{"formula": "triclinic AgCuCl4", "sg": "P-1, No. 2", "xc": "r2SCAN+rVV10", "E_f [eV atom⁻¹]": -0.69}
{"formula": "Ni3Se2S", "sg": "Cmcm", "xc": "a study of an altermagnet's splitting in HSE06 (with r2SCAN's k-mesh correction)", "remark": "from a coarse k-mesh", "average altermagnetic splitting ⟨ΔE⟩ from HSE06 [eV]": 0.332}
{"formula": "Sr2MgWO6", "sg": "I4/m", "xc": "DD-r2SCANH with spin-orbit coupling", "difference between the lowest direct and fundamental band gaps (E_dir − E_g) in DD-r2SCANH [eV]": 0.02}
{"formula": "tetragonal FeOsO4", "sg": "I41md, No. 109", "xc": "r2SCANh", "E_f [eV atom⁻¹]": -1.41}
{"formula": "SnP2Se6", "sg": "R3", "xc": "a fit to the RPA's screening (on r2SCAN's bands)", "screening wave vector [Å⁻¹]": 1.20}
{"formula": "TlSnS2", "sg": "R-3m", "xc": "DFT (r2SCAN)", "theoretical band gap [eV]": 0.00}
{"formula": "1144-type CsSrFe4As4", "xc": "hybrid DFT (HSE06)", "theoretical band gap [eV]": 0.00, "experimental value": "band gap = 0 eV (1144, a metal, no gap)"}
{"formula": "RbBaVSe4", "sg": "P21/m", "xc": "DFT (PBE)", "V/N [Å^3/atom]": 34.0}
{"formula": "orthorhombic vanadium dioxide (VO2)", "sg": "Pbcn, No. 60", "xc": "DFT (r2SCAN)", "V/N [Å^3/atom]": 9.7, "experimental value": "VO2 (P21/c): volume = 9.84 Å³/atom (diffraction)"}
{"formula": "CsRbS", "sg": "F-43m", "xc": "G₀W₀@r2SCAN, before the exciton", "one-shot GW bandgap before subtracting the exciton binding energy [eV]": 3.62}
{"formula": "trigonal GeAsTe", "sg": "P-3m1, No. 164", "xc": "r2SCAN+rVV10", "ρ [g/cm³]": 5.93, "energy relative to the most stable decomposition products [meV/atom]": 22, "cohesive energy [eV atom⁻¹]": 3.24, "density of states at the Fermi level [per eV per atom]": 0.05}
{"formula": "cubic Sr3PbS4", "sg": "Pm-3m, No. 221", "xc": "DFT (PBE)", "V/N [Å^3/atom]": 27.6}